Calculated properties

## Ba(N<sub>3</sub>)<sub>2</sub> (R-3m)
r2SCAN results
cell volume per atom: 18.2 Å³ per atom

## PbTeO<sub>3</sub> (P2<sub>1</sub>/m)
PBE results
cell volume per atom: 19.0 Å³ per atom
expt.: PbTeO3 (C2/c): volume = 17.46 Å³/atom (295 K, diffraction)

## Na2Ca(CO3)2 (R-3)
r2SCAN results
cell volume per atom: 11.9 Å³ per atom
expt.: Na2Ca(CO3)2 (Pbca): volume = 12.20 Å³/atom (296 K, diffraction)

## La2NiIr3 (R-3m)
PBE results
cell volume per atom: 18.6 Å³ per atom

## SrCa3Pd (R3m)
r2SCAN results
cell volume per atom: 39.1 Å³ per atom

## monoclinic Hg2AgAsBr2 (P21)
r2SCAN results
cell volume per atom: 30.2 Å³ per atom

## LiCdSb<sub>2</sub> (P4/mmm)
r2SCAN results
cell volume per atom: 23.5 Å³ per atom

## CsZnSb (P-6m2)
r2SCAN+rVV10 results
cell volume per atom: 35.5 Å³ per atom

## NpB6 (Pm-3m)
r2SCAN results
cell volume per atom: 9.9 Å³ per atom

## Heusler Ni<sub>2</sub>CuSn
r2SCAN results
cell volume per atom: 12.9 Å³ per atom
expt.: volume = 13.05 Å³/atom (diffraction)

## CaIrAs (P2<sub>1</sub>3)
r2SCAN+rVV10 results
cell volume per atom: 21.4 Å³ per atom

## K<sub>3</sub>V<sub>5</sub>O<sub>14</sub> (P31m)
r2SCAN+rVV10 results
cell volume per atom: 14.3 Å³ per atom
expt.: volume = 14.72 Å³/atom (100 K, diffraction)

## Sc7Ru6Cl2 (I4/mmm)
r2SCAN+rVV10 results
cell volume per atom: 17.0 Å³ per atom

## SrVO<sub>3</sub>F (Pnma)
r2SCAN results
cell volume per atom: 12.8 Å³ per atom

## Rb4Bi2O5 (P21/m)
r2SCAN+rVV10 results
cell volume per atom: 23.3 Å³ per atom

## Ti4PdSb (I422)
r2SCAN results
cell volume per atom: 18.1 Å³ per atom

## NaBeP (C2/m)
HSE06 results
cell volume per atom: 18.6 Å³ per atom

## Ba<sub>3</sub>Sr<sub>2</sub>Ge<sub>3</sub> (Ima2)
PBE results
cell volume per atom: 36.4 Å³ per atom

## RaPdH<sub>2</sub> (P4/mbm)
r2SCAN+rVV10 results
cell volume per atom: 17.2 Å³ per atom

## Sc<sub>6</sub>Nb<sub>2</sub>C<sub>5</sub> (R-3m)
LDA results
cell volume per atom: 14.5 Å³ per atom

## RuCu<sub>2</sub>AlSi (P4/mmm)
r2SCAN results
cell volume per atom: 12.3 Å³ per atom

## TiAl<sub>2</sub>Ge (I4/mmm)
r2SCAN results
cell volume per atom: 15.5 Å³ per atom

## Ti<sub>2</sub>Sn (Pnma), no spin
r2SCAN results
cell volume per atom: 18.3 Å³ per atom
expt.: Ti2Sn (P63/mmc): volume = 17.81 Å³/atom (diffraction)

## NaAlI4 (Pmn21)
r2SCAN+rVV10 results
cell volume per atom: 40.0 Å³ per atom
expt.: NaAlI4 (Pnma): volume = 41.29 Å³/atom (diffraction)